{"formula": "ordered NiGe0.5Si0.5", "sg": "#11", "case": "under 6 GPa pressure", "xc": "RPBE", "D(E_F) [states/eV per atom]": 0.250}
{"formula": "MoHfCN", "sg": "#156", "case": "-2.4% equibiaxial strain in (0001)", "xc": "PBEsol", "N(E) within ~0.2 eV of E_F [states/eV per atom]": 0.640, "Fermi-surface average of v_F [10⁵ m/s]": 3.374, "E(ε) − E(0) [meV atom⁻¹]": 15.75, "average in-plane stress (tensile positive) [GPa]": -9.980}
{"formula": "thiospinel manganese thiochromite", "xc": "r²SCAN+rVV10", "remark": "not the ground state", "net magnetic moment μ [Bohr magnetons per atom]": 1.57, "measured": "saturation moment per atom 0.1857 μB (powder, 4.2 K, magnetisation)"}
{"formula": "SnHf3O8", "sg": "#121", "xc": "PBEsol", "formation enthalpy [eV atom⁻¹]": -3.15}